{"formula": "monoclinic titanium(III) oxide", "sg": "C2/c", "xc": "r2SCAN+U", "mean atomic volume [Å³/atom]": 10.8, "experiment": "Ti2O3 (R-3c): volume = 10.44 Å³/atom (diffraction)"}
{"formula": "tetragonal Pd2Mg2Sr(112)", "sg": "I4/mmm", "xc": "r²SCAN", "vacuum work function [eV]": 3.48}